Computed values

According to HSEsol, the (1 1 0) surface of zinc-blende HgTe (11.8 Å thick layer) has an ionization potential of 5.42 eV. Measurements on HgTe (F-43m) find an ionisation energy of 5.5 eV (photoelectric threshold). At the revPBE level, the (1 1 0) surface of tetragonal CuAlTe$_{2}$ [I$\bar{4}$2d, #122] (6.5 Å thick layer) shows an ionization potential of 4.87 eV. At the RPBE+D3 level, a (010) film of Hg$_{2}$ZnTe$_{3}$ (film thickness ~13 Å, {110}-oriented with respect to the parent cubic axes) shows an ionization potential of 4.77 eV. At the PBEsol level, the (1 1 0) surface of zinc-blende AlP [F$\bar{4}$3m, #216] (9.7 Å thick layer) shows an ionization potential of 5.73 eV. At the PBE+D3(BJ) level, a neutral Sn vacancy in a sheet of SnSe2 (under +0.5% of biaxial strain in its plane, 36-atom cell) shows an ionization potential of 5.54 eV. At the PBEsol level, the (1 0 0) surface of orthorhombic In$_{2}$NAs [Pmn2$_{1}$, #31] (3.9 Å thick layer) shows an ionization potential of 5.02 eV. At the RPBE+D3 level, a sheet of Bi$_{2}$Sb$_{2}$Se$_{2}$STe$_{3}$ (remark: doubtful) shows an ionization potential of 5.22 eV. According to r2SCAN, the (0 1 0) surface of orthorhombic AlNbO$_{4}$ [Pnc2, #30] (9.2 Å thick layer) has an ionization potential of 7.63 eV. According to revPBE+D3(BJ), a sheet of orthorhombic SrH$_{4}$O$_{3}$ [Pmc2$_{1}$, #26] (2 layers thick) has an ionization potential of 6.19 eV. At the r2SCAN+D3(BJ) level, a sheet of skippenite (Bi$_{2}$Se$_{2}$Te) [R$\bar{3}$m, #166] (2 layers thick) shows an ionization potential of 5.82 eV. According to r2SCAN+rVV10, a sheet of monoclinic ordered MoS$_{1.5}$Se$_{0.5}$ [P2$_{1}$/m, #11] (2 layers thick) has an ionization potential of 5.89 eV. According to PBE+D3, the (1 0 0) surface of orthorhombic GaB$_{2}$As$_{3}$ [Imm2, #44] (5.4 Å thick layer) has an ionization potential of 5.31 eV. At the r2SCAN+D3(BJ) level, a sheet of rhombohedral CdCl$_{2}$ [R$\bar{3}$m, #166] (2 layers thick) shows an ionization potential of 8.38 eV. According to PBEsol+D3(BJ), the (11-20) surface of Si2CGe [P3m1] (6.9 Å film) has an ionization potential of 4.46 eV. According to PBEsol, the (11$\bar{2}$0) surface of trigonal GeSi$_{2}$ [P3m1, #156] (H-terminated 5.8 Å slab) has an ionization potential of 4.73 eV. At the r2SCAN+D4 level, a sheet of ε-GaTe (layer count 1) shows an ionization potential of 5.56 eV. Experiment gives GaTe (C2/m) an ionisation energy of 4.95 eV. According to PBE, the (1 1 0) surface of cubic Ba$_{2}$ZnMoO$_{6}$ [Fm$\bar{3}$m, #225] (5.8 Å thick layer) has an ionization potential of 5.27 eV. According to PBE, the (1 0 0) surface of orthorhombic ordered In$_{0.8}$Ga$_{0.2}$As [Imm2, #44] (8.6 Å thick layer) has an ionization potential of 4.91 eV. At the LDA+U level, the (1 0 0) surface of tetragonal Sr$_{2}$HfTiO$_{6}$ [I4/m, #87] (8.4 Å thick layer) shows an ionization potential of 6.18 eV. At the PBE level, the (0001) surface of β-Sn$_{3}$N$_{4}$ [P6$_{3}$/m, #176] (3.4 Å thick layer) shows an ionization potential of 6.28 eV. Experiment gives Sn3N4 (Fd-3m) an ionisation energy of 5.9 eV (film). According to WC, the (0 0 1) surface of scheelite SrWO$_{4}$ [I4$_{1}$/a, #88] (8.9 Å thick layer) has an ionization potential of 6.94 eV. According to r2SCAN, the (10$\bar{1}$0) surface of wurtzite InSb (15.9 Å thick layer) has an ionization potential of 4.71 eV. Experimentally, InSb (F-43m) has an ionisation energy of 4.77 eV. At the LDA level, a sheet of ordered AlSe$_{0.5}$S$_{0.5}$ shows an ionization potential of 6.08 eV. According to PBE, the (11$\bar{2}$0) surface of rhombohedral InGa$_{4}$P$_{3}$As$_{2}$ [R3m, #160] (7.9 Å thick layer) has an ionization potential of 5.10 eV. At the PBE level, the (100) surface of TiGeO4 [Pmn21] (7.3 Å film) shows an ionization potential of 6.06 eV. According to PBE, the (11$\bar{2}$0) surface of trigonal In$_{2}$AlAsSb$_{2}$ [P3m1, #156] (6.7 Å thick layer) has an ionization potential of 4.85 eV. At the PBE level, the (11-20) surface of KHgSb [P63/mmc] (9.6 Å film) shows an ionization potential of 3.91 eV. At the HSE06@PBE level, the (100) surface of GaAlTeO6 [P-421m] (6.9 Å film) shows an ionization potential of 9.10 eV. According to PBE, the (11$\bar{2}$0) surface of hexagonal ZrSiC$_{2}$ [P6$_{3}$mc, #186] (8.2 Å thick layer) has an ionization potential of 3.42 eV. At the PBEsol level, the (11-20) surface of MgCdS2 [P3m1] (6.2 Å film) shows an ionization potential of 6.10 eV. According to PBEsol, the (001) surface of rock-salt SrS [Fm-3m] (17.7 Å film) has an ionization potential of 4.55 eV. At the LDA level, the (11-20) surface of GeSi3C3Sn [R3m] (8.4 Å film) shows an ionization potential of 4.61 eV.